Computed values

We ran HLE16 on Cs2Pt2NiSe4 (Fmmm, orthorhombic) (remark: doubtful) and found that its hole mass (harmonic mean over directions) is 3.013 m_e.

When lead replacing aluminum (PbAl) in ZnInAlTe4 (I-4, tetragonal) (1/5 substitution) is calculated with r²SCAN, the net spin moment of the cell is 1 μB and the largest spin moment on one atom is 0.125 μB.

When neutral boron in an interstitial position (B_i) in Ta4VN5 (P-6m2, hexagonal) (40-atom simulation cell) is calculated with HSE, the density of states within about 0.4 eV of the Fermi level is 0.128 states/eV per atom.

We ran r²SCAN on the (110) facet of BaSr4Ca (P4/mmm, tetragonal) (13.3 Å thick layer) and found that its density of states within about 0.2 eV of the Fermi level is 1.384 states/eV per atom.

When the (110) surface of Y2CuO4 (Cmce) (9.8 Å film) is calculated with HSE, the calculated smallest direct gap is 1.094 eV.

We ran PET-MAD-S 1.6 (machine-learned potential) on the (010) facet of MgPb2SnSe4 (C2/m, monoclinic) (8.3 Å thick layer) and found that its surface energy is 0.3 J/m².

When the (10-10) facet of ZrPdSn (P63/mmc, hexagonal) (12.1 Å thick layer) is calculated with GGA-PBEsol, the surface energy is 1.6 J/m².

We ran GW (G₀W₀@PBE) on beta-Li3TaO4 (C2/c) and found that its calculated widest gap near the Fermi level is 6.572 eV and its calculated gap between filled and empty levels is 6.572 eV. In experiments on it, the smallest direct gap is 4.85 eV (diffuse reflectance).

When SnPt11Al4 (P4/mmm, tetragonal) (middle dopant pair) is calculated with SOGGA (remark: doubtful: it includes the strain energy of another functional's geometry), the interaction energy of the pair (negative for attraction) is 0.586 eV.

We ran M11-L on Cu7Ag (P-6m2, hexagonal) and found that its density of states within about 0.4 eV of the Fermi level is 0.283 states/eV per atom.

We ran r²SCAN on the (001) facet of YPt2Ge (Pnma, orthorhombic) (8.3 Å thick layer) and found that its calculated band gap is 0.0 eV.

When the (010) facet of Zr3TaN2 (Cmcm, orthorhombic) (11.0 Å thick layer) is calculated with HSE (remark: doubtful: it includes the strain energy of another functional's geometry), the surface energy is 2.3 J/m².

We ran r²SCAN+rVV10 on gallium replacing zinc (GaZn) in ZnAl2Se4 (zinc aluminum selenide) (P-42m, tetragonal) (1/8 substitution) and found that its net spin moment of the cell is 0.990 μB and its largest spin moment on one atom is 0.255 μB.

We ran HSE06+D3(BJ) on antimony replacing tin (SbSn) in HfTaSn2S8 (C2/m, monoclinic) (1/4 substitution) and found that its substitution energy is 1.4 eV.

We ran HSE12s on neutral antisite aluminum on the hafnium sublattice (AlHf) in Hf2Ga2Al (Fdd2, orthorhombic) (30-atom simulation cell) and found that its density of states within about 0.4 eV of the Fermi level is 0.375 states/eV per atom.

When silicon replacing aluminum (SiAl) in Cu2ZnAlSe4 (I-42m, tetragonal) (1/4 substitution) is calculated with GGA-PBEsol, the density of states within about 0.4 eV of the Fermi level is 0.434 states/eV per atom.

When As substituting for O in Ba2SrSeO6 (Fm-3m) (1 in 24) is calculated with HSE (remark: doubtful: it includes the strain energy of another functional's geometry), the substitution energy is 7.0 eV.

We ran PET-MAD-S 1.6 (machine-learned potential) on MoSiC2 (R3m) and found that its elastic constant C44 is 80.63 GPa, its Poisson's ratio (Hill average) is 0.283, its longitudinal speed of sound in a polycrystal is 8.128 km/s, its transverse speed of sound in a polycrystal is 4.468 km/s and its elastic Debye temperature is 656.6 K.

When Ru3PtPd2Si3 (Pm) is calculated with r²SCAN, the lattice constant a is 6.095 Å, the lattice constant b is 3.772 Å and the lattice constant c is 6.174 Å.

We ran HSE on a (0001) film of Mn3Co (about 8 Å thick, with Ni for the outermost Co) and found that its calculated band gap is 0.0 eV.

When the (110) facet of CaBiO2I (Cmcm, orthorhombic) (10.5 Å thick layer) is calculated with HSE, the surface energy is 0.6 J/m².

We ran SevenNet-0 (machine-learned potential) on Zn3BiI3 (Pm, monoclinic) and found that its shear modulus (Hill average) is 6.36 GPa, its Young's modulus (Hill average) is 16.78 GPa, its highest zone-centre vibration of the computed cell is 179.8 cm⁻¹, its Poisson's ratio (Hill average) is 0.320, its longitudinal speed of sound in a polycrystal is 2.187 km/s and its transverse speed of sound in a polycrystal is 1.126 km/s.

When HfRhNiZn (I-4m2, tetragonal) is calculated with GGA-PBEsol, the volume is 14 Å³ per atom.

We ran r²SCAN+D3(BJ) on a 2D slab of Mo2Se3Te (Pm, monoclinic) (2L) and found that its calculated band gap is 0.0 eV. When Mo2Se3Te (alloy, P63/mmc) is measured, the optical gap is 1.42 eV (1 layer, photoluminescence peak).

We ran HSE on nitrogen replacing arsenic (NAs) (next to 4 In) in In3Ga2As2Sb3 (C2, monoclinic) (1/6 substitution) and found that its calculated gap between filled and empty levels is 0.000 eV.

When SrPtIn (P-62m) is calculated with LDA, the density of states within about 0.2 eV of the Fermi level is 0.554 states/eV per atom.

When FeCoRu2Ga4 (I4mm, tetragonal) is calculated with BEEF-vdW, the density of states within about 0.4 eV of the Fermi level is 0.723 states/eV per atom, the spin polarisation near the Fermi level is -31.14 % and the largest spin moment on one atom is 1.998 μB.

When scandium replacing hafnium (ScHf) in Hf2PdCu (P4/mmm, tetragonal) (1/16 substitution) is calculated with MACE-MPA-0 (machine-learned potential), the substitution energy is -0.4 eV.

When the (10-10) facet of hexagonal barium bromide (7.3 Å thick layer) is calculated with r²SCAN, the ionization potential is 7.4 eV.

When a neutral Br interstitial in Ba4PtPdBr2 (P2/m) (32-atom cell, from the pure elements) is calculated with vdW-DF-cx (remark: doubtful: it includes the strain energy of another functional's geometry), the formation energy is -2.7 eV.

When the (11-20) facet of UHg2 (P6/mmm, hexagonal) (7.6 Å thick layer) is calculated with HSE, the work function is 3.9 eV.

When the (110) surface of LiNi2Si (Fm-3m) (9.7 Å film) is calculated with mBEEF, the density of states within about 0.2 eV of the Fermi level is 0.540 states/eV per atom.